tetragonal Hf4CoP [P4/mcc] was studied in PBEsol, where its calculated VBM–CBM gap equals 0.0 eV.
Within r2SCAN, trigonal Hf2PdNi3Al2 [P3m1] (uniaxial strain ε = -0.5% along [11-20]) is found to have a calculated VBM–CBM gap of 0.0 eV.
orthorhombic ScZr2Ag3Al3 [Amm2] was studied in HSE06, where its calculated VBM–CBM gap equals 0.0 eV.
tetragonal K3In2Br5 [I4/mmm] was studied in evGW@r2SCAN, where its calculated VBM–CBM gap equals 3.6 eV.
As measured, unstrained HgS (red HgS, P3121) has a band gap of 2.1 eV. alpha-HgS (+3% [1-100]/[11-20] shear strain) was studied in QSGW, where its calculated VBM–CBM gap equals 3.0 eV.
Within AM05, trigonal Mg2SiS4 [P-3m1] is found to have a calculated VBM–CBM gap of 2.2 eV.
Within WC, tetragonal Ba2CdSe2F2 [P-4m2] (+3.6% [100]/[001] shear strain) is found to have a calculated VBM–CBM gap of 1.8 eV.
CoRuHf3Si4 [Cm] was studied in PBEsol, where its calculated VBM–CBM gap equals 0.0 eV.
tetragonal MgTaNi2 [P4/mmm] was studied in LDA (VWN), where its calculated VBM–CBM gap equals 0.0 eV.
When unstrained MnCo2Ge (L21 Heusler, Fm-3m) is measured, the band gap is 0 eV (metallic, no gap). MnCo2Ge [Fm-3m] (+0.8% biaxial strain in the (001) plane) was studied in HSE06, where its calculated VBM–CBM gap equals 0.0 eV.
orthorhombic Ag3In2 [Fddd] was studied in MS2, where its calculated VBM–CBM gap equals 0.0 eV.
Within HISS, triclinic C18H10Cl2 [P-1] is found to have a calculated VBM–CBM gap of 1.9 eV.
rhombohedral Ga3AlN3P [R3m] (-1.5% biaxial strain parallel to (0001), zero out-of-plane strain) was studied in evGW@r2SCAN, where its calculated VBM–CBM gap equals 1.1 eV.
tetragonal Hf2FePtSb2 [I-42d] (+1.2% equibiaxial strain in (001)) was studied in AK13, where its calculated VBM–CBM gap equals 1.3 eV.
Within HSE06, orthorhombic ScB3N4 [Amm2] (ordered, space group Ima2) (remark: doubtful: a label or description may not fit the structure that was computed) is found to have a calculated VBM–CBM gap of 1.7 eV.
NbRhAuZn [I-4m2] was studied in PBEsol, where its calculated VBM–CBM gap equals 0.0 eV.